Calculations on Ag₂MgGeSeTe₃ (space group Cm, no. 8) with HSE06 yield a formation energy from the elements of -0.41 eV per atom. With PET-MAD-S 1.6 (machine-learned potential), we obtain for MgBe₄S₂Se₃ (space group Imm2, no. 44) a formation energy from the elements of -1.10 eV per atom. Calculations on YRhZn (space group Cmcm, no. 63) with HSE06 (remark: doubtful: it includes the strain energy of another functional's geometry) yield a formation energy from the elements of -0.83 eV per atom. Calculations on HfSnPtSe₆ (space group R3, no. 146) with r2SCAN+D3(BJ) yield a formation energy from the elements of -0.75 eV per atom. With r²SCAN, we obtain for Sn₄BN₃ (space group Pm3̄m, no. 221) a formation energy from the elements of 0.57 eV per atom. Calculations on LiRhS₂ (space group P3̄m1, no. 164) with PBEsol yield a formation energy from the elements of -0.89 eV per atom. Calculations on Mo₄MgGeC₂ (space group P6̄m2, no. 187) with LDA yield a formation energy from the elements of -0.11 eV per atom. With PET-OMAD-S (machine-learned potential), we obtain for Au2AgZn (space group Cmmm) a formation energy from the elements of -0.13 eV per atom. Calculations on HfPbS3Te (space group P3m1) with rev-vdW-DF2 (remark: doubtful: it includes the strain energy of another functional's geometry) yield a formation energy from the elements of -0.87 eV per atom. Calculations on Sc3TiCu4 (space group P4/mmm) with SOGGA (remark: doubtful: it includes the strain energy of another functional's geometry) yield a formation energy from the elements of -0.17 eV per atom. With LAK, we obtain for Ta2PtPd (space group Cmmm) a formation energy from the elements of -0.41 eV per atom. With optB88-vdW, we obtain for Sc₃Pt₂Au (space group P4/mmm, no. 123) (remark: doubtful: it includes the strain energy of another functional's geometry) a formation energy from the elements of -1.17 eV per atom. With BEEF-vdW, we obtain for HfZrSi (space group Ima2, no. 46) a formation energy from the elements of -0.76 eV per atom. With PBEsol, we obtain for Sr4As2ClBr (space group P2/m) a formation energy from the elements of -1.68 eV per atom. When La2Zr2O7 (Fd-3m) is measured, the formation enthalpy is -4102 kJ/mol (powder, 298 K, high-temperature oxide melt drop solution calorimetry). With MACE-MPA-0 (machine-learned potential), we obtain for La₂Zr₂O₇ (space group C2/m, no. 12) a formation energy from the elements of -3.54 eV per atom. With r²SCAN, we obtain for VIr₅ (space group Cmmm, no. 65) a formation energy from the elements of -0.35 eV per atom.